RbAgH2Br4 (space group I222)
functional: DFT-LDA
calculated bandgap: 2.7 eV

SrTeO4 (space group P2/c)
functional: BEEF-vdW
speed of sound (shear waves, polycrystal): 2.382 km/s
Debye temperature from elastic constants: 320.5 K

AgAu5O4 (space group C2/m)
functional: AM05
formation energy from the elements: 0.1 eV per atom

MgTaRuIr (space group F-43m), aluminum substituting for magnesium (Al_Mg), 1 in every 8 substituted
functional: rev-vdW-DF2
remark: doubtful: it includes the strain energy of another functional's geometry
ΔE_sub: -0.7 eV

Sc2NbPt9 (space group P4/mmm), Hf substituting for Sc, 1 in 4
functional: r²SCAN
near-Fermi-level density of states (DOS, window half-width ≈ 0.4 eV): 0.303 states/eV per atom

ordered AlP0.25As0.75 (space group P3m1), sulfur substituting for arsenic (S_As) (site 2 of 3), 1 in every 12 substituted
functional: r2SCAN+D4
ΔE_sub: 0.4 eV

Ag2GeTe3 (010) (space group Imm2), 13.1 Å thick layer
functional: r²SCAN
calculated bandgap: 0.0 eV
experimental value: bulk Ag2GeTe3 (phase not stated): band gap 0.25 eV (existence of the compound disputed)

In2GaP2As (space group Cm), cadmium substituting for indium (Cd_In) (next to 1 As and 3 P), 1 in every 12 substituted
functional: r²SCAN
ΔE_sub: 1.1 eV

Y3AgGa12 (space group P4/mmm), neutral gallium-site vacancy (V_Ga) (site 1 of 5), 32-atom host supercell
functional: GGA-PBEsol
near-Fermi-level density of states (DOS, window half-width ≈ 0.4 eV): 0.367 states/eV per atom

CoGaGe, (110) thin film, slab thickness of about 10 Å, indexed in the ordered cell, Co atoms nearest the surface replaced with Mn
functional: AM05
work function Φ: 4.1 eV

HfW3N2 (space group P4mm), O substituting for N (next to 4 Hf and 2 W), 1 in 8
functional: GGA-PBEsol
near-Fermi-level density of states (DOS, window half-width ≈ 0.4 eV): 0.334 states/eV per atom

CoPd12In3 (space group P4/mmm), neutral palladium-site vacancy (V_Pd) (site 3 of 5), 32-atom host supercell
functional: GGA-PBEsol
average outward displacement of the defect's nearest neighbors: -0.024 Å
largest atomic shift in the host crystal: 0.042 Å

Sr5Cu2O8 (space group I4/mmm), neutral interstitial boron (B_i), 45 atoms per supercell, pure elements as reference
functional: GGA-PBEsol
defect formation energy: -3.5 eV

PtNi3 (10-10) (space group R-3m), 4.5 Å thick layer
functional: r2SCAN+rVV10
net magnetic moment μ: 0.8 μB/atom

BaBiO3 (space group R3), lead substituting for bismuth (Pb_Bi) (site 2 of 2), 1 in every 8 substituted
functional: r²SCAN
M_tot per cell: 1 μ_B
largest local magnetic moment (spin contribution): 0.079 μ_B

GeBi2Te4 (space group R-3m), cobalt substituting for bismuth (Co_Bi), 1 in every 8 substituted
functional: BEEF-vdW
calculated largest Eg near the Fermi energy: 0.565 eV
calculated energy of the lowest unoccupied state relative to the highest occupied state: 0.565 eV
experimental value: undoped GeBi2Te4 (R-3m): band gap 0.2 eV